DFT results

Measurements on unstrained SiC (3C, F-43m) find a smallest direct gap of 6.0 eV (298 K). r2SCAN predicts that 87R-SiC [R3m] (+1.5% uniaxial strain along [1-100]) has a calculated minimum vertical band gap of 3.458 eV.
GW (G0W0 from PBEsol) gives monoclinic Ba2Si3O8 [P21, monoclinic] ((001) in-plane biaxial strain of +1.5%, no out-of-plane cell relaxation) a calculated energy gap of 6.63 eV.
HSEsol gives tetragonal Pd4CoNiIn6 [I4/mmm, tetragonal] a volume per atom of 16.4 Å3/atom.
PET-OMAD-S (machine-learned potential) gives tetragonal MgCdZn2S4 [I-42m, tetragonal] ((001) in-plane biaxial strain of +2.25%, no out-of-plane cell relaxation) a ΔE vs. the undeformed cell of 8.960 meV atom⁻¹ and an average in-plane normal stress (+ tensile, − compressive) of 2.862 GPa.
rev-vdW-DF2 gives monoclinic V2Nb2S5Se3 [Pm, monoclinic] (FM) a volume per atom of 19.1 Å3/atom.
HSE06 gives tetragonal MnWB [P4/mbm, tetragonal] (remark: doubtful) a modulus of rigidity (Hill average) of 142.1 GPa, a Young's modulus E in the Hill approximation of 340.1 GPa, an elastic constant C11 of 463.2 GPa, an elastic constant C12 of 116.0 GPa, an elastic constant C13 of 56.77 GPa and an elastic constant C33 of 330.6 GPa.
HSE06 predicts that hexagonal V2MoSe4Te2 [P-6m2, hexagonal] has a calculated energy gap of 0.00 eV.
EAM (force field) predicts that tetragonal MoNi8 [I4/mmm, tetragonal] has an elastic constant C44 of 126.2 GPa, a Poisson's ratio (Hill) of 0.321, a longitudinal sound velocity v_l (polycrystalline) of 5.326 km/s, a v_t (polycrystal) of 2.736 km/s and an elastic Debye temperature θ_D of 406.9 K.
OFR2 gives rhombohedral NaUO4 [R-3m, rhombohedral] ((0001) in-plane biaxial strain of +3.6%, no out-of-plane cell relaxation) a near-Fermi-level density of states (DOS, window half-width ≈ 0.2 eV) of 0.459 states/eV per atom, a ΔE vs. the undeformed cell of 31.75 meV atom⁻¹ and an average in-plane normal stress (+ tensile, − compressive) of 9.997 GPa.
HISS gives trigonal PdCo7Ge4 [P-3m1, trigonal] a calculated energy gap of 0.00 eV.
r2SCAN gives AgCd2GaS4 [Pmn21] (-3% biaxial strain in the (001) plane) a longest S–neighbour distance in the first coordination sphere of 2.553 Å and a (001) out-of-plane strain of 2.729 %.
r2SCAN predicts that rhombohedral LaPb2BiO6 [R-3, rhombohedral] has a hole effective mass m_h* harmonically averaged over directions of 2.309 m_e.
r2SCAN predicts that orthorhombic TiNb5NiPt [Pmm2, orthorhombic] has an a-axis lattice constant of 5.095 Å, a b-axis lattice constant of 5.114 Å, a c-axis length of 5.087 Å, a crystal density of 9.599 g cm⁻³, an average nearest-neighbor distance of 2.599 Å and a minimum first-shell coordination distance d_min of Pt of 2.820 Å.
r2SCAN predicts that tetragonal Ba3AlO4F [I4/mcm, tetragonal] (with the lattice vectors of Sr3AlO4F) has a conduction-band effective mass of 0.78 m_e.
PET-OMat-S (machine-learned potential) gives triclinic Pb3HgTe4 [P-1, triclinic] (P-1 ordering) a volume per atom of 35.3 Å3/atom.
PBEsol predicts that orthorhombic Cs2AuBi [Cmcm, orthorhombic] has a conduction-band effective mass of 0.21 m_e.
Measurements on UAs2 (P4/nmm) find a band gap of 0 eV (a metal, no gap). HSE12s predicts that orthorhombic UAs2 [Pnma, orthorhombic] has a calculated energy gap of 0.00 eV.
r2SCAN+rVV10 predicts that trigonal Nb2SSeTe2 [P3m1, trigonal] has an enthalpy of formation of -0.82 eV per atom.
r2SCAN gives Zr3V [Cmcm] a near-Fermi-level density of states (DOS, window half-width ≈ 0.2 eV) of 1.153 states/eV per atom.
HSE06 gives Ta4Nb2C3 [P3m1] a volume per atom of 13.8 Å3/atom.
r2SCAN predicts that orthorhombic V2Pt3 [Immm, orthorhombic] (under an applied pressure of 3 GPa) has a near-Fermi-level density of states (DOS, window half-width ≈ 0.2 eV) of 0.783 states/eV per atom.
r2SCAN predicts that monoclinic HgCdZn2TeSe3 [Pm, monoclinic] (remark: doubtful: the gap is so narrow that the bands may be inverted) has a conduction-band effective mass of 0.05 m_e.
vdW-DF-C09 gives tetragonal SrCuZnGe2 [I-4m2, tetragonal] a near-Fermi-level density of states (DOS, window half-width ≈ 0.2 eV) of 0.218 states/eV per atom, a modulus of rigidity (Hill average) of 49.71 GPa, a Young's modulus E in the Hill approximation of 121.7 GPa, an elastic constant C11 of 148.1 GPa, an elastic constant C12 of 28.85 GPa and an elastic constant C13 of 43.42 GPa.
PBEsol predicts that rhombohedral SrWF6 [R-3m, rhombohedral] has a crystal density of 5.909 g cm⁻³, an average nearest-neighbor distance of 2.046 Å, an a-axis lattice constant of 7.216 Å, a c-axis length of 7.207 Å and a mean distance d_avg of the 6 nearest atoms from the W site of 1.961 Å.